CaCrO4 (I4_1/amd, No. 141), (001) plane strained biaxially by +0.75% / DFT-PBE / calculated minimum direct band gap: 2.253 eV
Sr2HfSnO6 (P4/mmm, No. 123), at 6 gigapascals / vdW-DF-cx / calculated minimum direct band gap: 4.151 eV
CaVAsO6 (Cm, No. 8), (001) plane strained biaxially by +1% / DFT-HSE06 / calculated minimum direct band gap: 3.924 eV
rutile HfO2 (P42/mnm), +3% uniaxial strain along [110] / HSE03 / calculated minimum direct band gap: 5.151 eV; vs experimental value: unstrained HfO2 (phase not stated): smallest direct gap 5.9 eV
InS (P-6m2, No. 187), using the InSe cell parameters / HSE06@PBE / calculated minimum direct band gap: 1.031 eV; vs experimental value: unstrained InS (Pnnm): smallest direct gap 2.44 eV (single crystal, 300 K, optical measurements)
cubic CaF2, (001) plane strained biaxially by +2% / DFT (LDA) / calculated minimum direct band gap: 6.674 eV; vs experimental value: unstrained CaF2 (Fm-3m): smallest direct gap 12.1 eV (far-UV reflectance)
Pb2TeSeO6 (Pm, No. 6), [010] axis strained by -3%, remaining dimensions unchanged / DFT-PBEsol / calculated minimum direct band gap: 2.645 eV
InAl3As4 (P-4m2), on the lattice of GaAl3As4 / HSE06@PBE / calculated minimum direct band gap: 2.004 eV